Simulation summary

LDA run on Zr2CN in P4/mmm finished: lowest Γ-point phonon frequency excluding acoustic modes (imaginary reported as negative) = 219.3 cm-1
PBE run on Cs2ZnS2 in No. 72, +4.5% biaxial strain in the (001) plane, other dimensions held finished: calculated band gap Eg = 2.3 eV
LDA run on monoclinic hafnium oxide finished: atomic volume = 11 Å³/atom; vs experiment: volume 11.53 Å³/atom (diffraction)
PBE run on Ta4Co6RhCu in No. 8, at 4.5 GPa finished: total magnetic moment per atom = 0.2 μB per atom
PBE+D3 run on zinc-blende GaSb in F-43m (remark: without LO-TO splitting) finished: highest optical phonon frequency at Γ = 222 cm-1; vs experiment: highest zone-centre phonon 226 cm⁻¹ (by Raman scattering, on a bulk sample)
Stillinger-Weber (force field) run on Cd3S2Se in No. 156 finished: arithmetic mean of the Voigt and Reuss shear moduli = 37.68 GPa, polycrystalline Young's modulus (Hill) = 93.06 GPa, C11 = 111.5 GPa, C12 = 33.80 GPa, C13 = 30.11 GPa, C33 = 115.2 GPa
vdW-DF-cx run on Bi2RuAlO6 in P4/mmm finished: atomic volume = 12 Å³/atom
PBEsol run on Fe3Co in Pm-3m, on the lattice of Fe3Pt finished: ⟨dNN⟩ = 2.597 Å, average Co-site bond length (12 nearest neighbors) = 2.597 Å